First-principles data

MoNb (Cmm2), -0.5% biaxial strain in the (001) plane | r2SCAN | cell volume per atom 16.6 Å^3/atom
As4I3P3, free-standing 2D crystal | HSE06@PBE (remark: doubtful) | VBM depth below vacuum 5.59 eV
CoPdRu2Si8 (R3m) | MACE-MPA-0 (machine-learned potential) (remark: without LO-TO splitting) | highest Γ-point phonon frequency 361 cm-1
Sc2In2GaN5 (R3m), -1% biaxial strain in the (0001) plane | PBEsol | electron band mass 0.36 mₑ
Cs3RbCl4 (Cmmm), +1% biaxial strain in the (001) plane | PET-OMat-S (machine-learned potential) | cell volume per atom 36.6 Å^3/atom
AsMn2SbO6 (R3m), -1.5% biaxial strain in the (0001) plane | PBEsol | average DOS within approximately ±0.2 eV of the Fermi level 0.142 states/eV per atom | spin polarization P close to the Fermi level 100 % | largest local magnetic moment (spin contribution) 3.682 μ_B
HfSeTe, sheet, +2.4% biaxial strain in its plane | r2SCAN | computed lowest direct bandgap 1.140 eV
Ag2BeC2Si (P-6m2) | r2SCAN | computed Eg 0.00 eV
zinc blende GeSi | r2SCAN | computed lowest direct bandgap 2.150 eV
CrVS4 (P-6m2), +2.25% shear strain between [11-20] and [0001] | PBE+D3(BJ) | average DOS within approximately ±0.2 eV of the Fermi level 0.356 states/eV per atom | spin polarization P close to the Fermi level -22.54 % | largest local magnetic moment (spin contribution) 0.573 μ_B | strain energy per atom 0.436 meV/atom | τ 0.382 GPa
chalcopyrite silver gallium sulfide (I-42d) | PBE+D3 | computed lowest direct bandgap 1.048 eV [lab value: band gap = 2.69 eV (chalcopyrite, 300 K, direct)]
rutile tin dioxide (P42/mnm), +2.4% shear strain between [001] and [100] | MACE-MPA-0 (machine-learned potential) (remark: without LO-TO splitting) | highest Γ-point phonon frequency 707 cm-1 [lab value: unstrained SnO2 (rutile, P42/mnm): highest zone-centre phonon = 779.2 cm⁻¹ (powder, Raman)]
Na4NiO8Ti3 (R-3m) | PBE+U | magnetization M 0.25 μB/atom
rutile vanadium dioxide, +2.4% biaxial strain in the (001) plane, other dimensions held | PBEsol | average DOS within approximately ±0.2 eV of the Fermi level 0.550 states/eV per atom | spin polarization P close to the Fermi level 85.33 % | largest local magnetic moment (spin contribution) 1.027 μ_B | average in-plane stress (tensile positive) 11.66 GPa
beryllium sulfate (I-4), -3% uniaxial strain along [110] | PBEsol | lowest zone-center optical phonon frequency (negative if imaginary) 174.0 cm-1 | mean electronic dielectric constant ε∞ 2.450 | directionally averaged long-wavelength refractive index 1.565
CdMgSSe (Pmm2) | revPBE | hole effective mass (harmonic mean over directions) 0.423 mₑ